First-principles data

Crystal & Symmetry & Case & lab value & Method & Remark & Result \\
\hline
FeO$_{2}$Tl & P2$_{1}$2$_{1}$2$_{1}$ & - & - & r²SCAN+U & - & net magnetic moment 0.0 μB per atom \\
Ge$_4$As$_3$ & R-3m & - & - & optB86b-vdW & - & net magnetic moment 0.0 μB per atom \\
Rb$_2$YF$_5$ & Pnma & temperature: 300 & - & DFT-HSE06 & - & lattice thermal conductivity in its best direction at 300 K by the Boltzmann equation in HSE06 1.20 W/(m K); mean lattice thermal conductivity with one isotope of each element at 300 K by the Boltzmann equation in HSE06 0.84 W/(m K); share of the heat-carrying phonons' scattering that is by four-phonon collisions at 300 K by the Boltzmann equation in HSE06 19.0 %; free path beyond which half of the heat is carried at 300 K by the Boltzmann equation in HSE06 6.3 nm; lattice thermal conductivity along a at 300 K by the Boltzmann equation in HSE06 0.62 W/(m K); lattice thermal conductivity along b at 300 K by the Boltzmann equation in HSE06 1.20 W/(m K) \\
BaLa4Si3O13 & P-3 & temperature: 300 & - & DFT-HSE06 & - & lattice thermal conductivity along c at 300 K by the Boltzmann equation in HSE06 1.55 W/(m K) \\
MgSiO3 & Pbcn & - & - & DFT-HSE06 & - & lattice thermal conductivity in its best direction at 300 K by the Boltzmann equation in HSE06 7.52 W/(m K) \\
V$_5$WSi$_2$ & P-4 & - & - & DFT-r2SCAN & the magnetic order is undecided & net magnetic moment 0.0 μB per atom \\
ScHfIrPtSb2 & R3m & - & - & r²SCAN+rVV10 & - & shear modulus 70 GPa; Young's modulus 182 GPa \\
BaPd$_2$Ge$_2$ & I4/mmm & - & - & DFT-r2SCAN & - & bulk modulus 50 GPa \\
CaIrAl & Pnma & spin-orbit: if heavy & - & the Boltzmann equation for a metal (r²SCAN, scaled by Ziman's formula, with PBEsol's spin-orbit correction) & - & phonon-limited resistivity at 77 K by Ziman's formula in r2SCAN, with any correction for spin-orbit coupling 4.97 μΩ cm \\
ZrN & P6$_3$/mmc & wavelength: 633, thickness: 10 & ZrN (Fm-3m): plasma energy 8.08 eV (film, Drude-Lorentz fit to a published dielectric function) & PBEsol, from the optical spectrum & - & plasma energy of the free electrons 5.20 eV \\
Ba$_4$LuYGa$_2$O$_{10}$ & P-1 & - & - & DFT-r2SCAN & - & formation energy -3.0 eV per atom \\
V$_5$P$_3$N & P6$_3$/mcm & - & - & r²SCAN, from the Fermi surface & - & mean plasma frequency 2.45 eV \\
Ag2BiZn2AlTe2O12 & I41/acd & - & - & DFT-r2SCAN & - & shear modulus 49 GPa; Young's modulus 130 GPa \\
(3 3 1)-oriented Cu$_3$GeS$_4$ surface & P-43m & - & - & r²SCAN+rVV10 & - & surface energy 0.8 J/m² \\
NaHg$_7$ & P-6m2 & - & - & DFT-r2SCAN & - & shear modulus 2 GPa; Young's modulus 7 GPa \\
Ag3GeF7 & Cm & - & - & DFT-r2SCAN & - & calculated least direct gap 1.56 eV \\